[HSE06+D3] InGeSe [P-3m1, No. 164]: calculated minimum direct band gap = 0.96 eV, calculated band-gap energy (incl. SOC) = 0.93 eV, ρ = 5.62 g/cm³, energy relative to competing phases = 12 meV/atom
[DFT-HSE06] PbBi4Nb2O11Te [Pmc21]: calculated minimum direct band gap = 1.96 eV
[DFT-HSE06] wurtzite GaAs [P6₃mc, No. 186]: calculated minimum direct band gap = 1.44 eV, calculated band-gap energy (incl. SOC) = 1.32 eV; vs measured: GaAs (phase not stated): band gap 1.42 eV (298 K, direct, intrinsic); GaAs (sphalerite, F-43m): band gap 1.42 eV (298 K)
[DFT-HSE06] VMg₂N₂F [P6₃/mmc, No. 194]: calculated minimum direct band gap = 1.33 eV
[r²SCANh] ZnAs2 [Pna21]: calculated minimum direct band gap = 1.92 eV, calculated band-gap energy (incl. SOC) = 1.74 eV, ρ = 5.12 g/cm³, energy relative to competing phases = 6 meV/atom; vs measured: ZnAs2 (P21/c): band gap 0.98 eV (300 K, exciton line in transmission plus binding energy); ZnAs2 (monoclinic, P21/c): band gap 1.05 eV (exciton optical spectroscopy), density 4.94 g/cm³
[r²SCAN+rVV10] AlZnSbTe [R3m, No. 160]: calculated minimum direct band gap = 1.53 eV
[DFT-HSE06] Al₂Ca₅P₆ [Pbam, No. 55]: calculated minimum direct band gap = 1.19 eV
[DFT-HSE06] Cs4SnO4 [P21/c]: calculated minimum direct band gap = 3.95 eV, calculated band-gap energy (incl. SOC) = 3.94 eV
[DFT-HSE06] LiCuTe [F-43m]: calculated minimum direct band gap = 2.20 eV
[DFT-HSE06] TiCu₂Se₃ [Pmmn, No. 59]: calculated minimum direct band gap = 1.75 eV
[r²SCAN+rVV10] PbSiAsO₆ [P312, No. 149]: calculated minimum direct band gap = 1.49 eV
[HSE06+D3] CsBrCl₂ [P6₃/mmc, No. 194]: calculated minimum direct band gap = 3.82 eV, calculated band-gap energy (incl. SOC) = 3.52 eV, ρ = 3.71 g/cm³, energy relative to competing phases = 95 meV/atom
[DFT-HSE06] LuSi₃O [P-3m1, No. 164]: calculated minimum direct band gap = 1.77 eV
[HSE06+D3] MgGe4S2 [P-3m1]: calculated minimum direct band gap = 1.16 eV, ρ = 4.26 g/cm³, energy relative to competing phases = 25 meV/atom
[DFT-HSE06] SbAs₃O₆ [P4₃32, No. 212]: calculated minimum direct band gap = 5.04 eV, calculated band-gap energy (incl. SOC) = 5.01 eV, ρ = 3.82 g/cm³, energy relative to competing phases = 4 meV/atom
[DFT-HSE06] tetragonal PtS: calculated minimum direct band gap = 1.76 eV; vs measured: optical gap 0.8 eV (300 K, direct)
[HSE06+D3] Ga₂MgS₄ [R-3m, No. 166]: calculated minimum direct band gap = 2.41 eV, ρ = 3.47 g/cm³, energy relative to competing phases = 8 meV/atom
[DFT-HSE06] SnGe2N2 [Cmc21]: calculated minimum direct band gap = 1.86 eV
[DFT-HSE06] Bi₄Ag₃La₃ [I-43d, No. 220]: calculated minimum direct band gap = 0.91 eV, ρ = 9.33 g/cm³, energy relative to competing phases = 31 meV/atom
[DFT-HSE06] UAgS₃ [R-3, No. 148]: calculated minimum direct band gap = 2.01 eV, calculated band-gap energy (incl. SOC) = 1.69 eV
[DFT-HSE06] Ba2YAg5S6 [C2/m]: calculated minimum direct band gap = 2.45 eV
[DFT-HSE06] Ga₄Ge₃O₁₂ [C2/m, No. 12]: calculated minimum direct band gap = 3.96 eV, calculated band-gap energy (incl. SOC) = 3.96 eV, ρ = 5.89 g/cm³, energy relative to competing phases = 12 meV/atom
[HSE06+D3] aleksite (Bi₂PbTe₂S₂) [R-3m, No. 166]: calculated minimum direct band gap = 0.55 eV, ρ = 7.89 g/cm³, energy relative to competing phases = 0 meV/atom; vs measured: Bi2PbTe2S2 (aleksite, trigonal): density 7.8 g/cm³ (calculated from X-ray cell)
[DFT-HSE06] NaKSi₂O₅ [P2₁/c, No. 14]: calculated minimum direct band gap = 6.51 eV